HSE06 hybrid DFT predicts that melilite-type Sr2MgSi2O7 has a calculated smallest valence-to-conduction band separation at the same k-point of 6.62 eV and a calculated band gap including spin-orbit coupling of 6.32 eV. Measurements on it find an optical gap of 7.0 eV (roughly, between 10 K and room temperature, from the excitation spectra of Eu²⁺).
HSE06 hybrid DFT predicts that GaAs [P42/mnm] has a calculated smallest valence-to-conduction band separation at the same k-point of 1.49 eV and a calculated band gap including spin-orbit coupling of 1.26 eV. Experimentally, GaAs (zincblende, F-43m) has a band gap of 1.4 eV and a band gap of 1.42 eV (300 K, spectroscopic ellipsometry).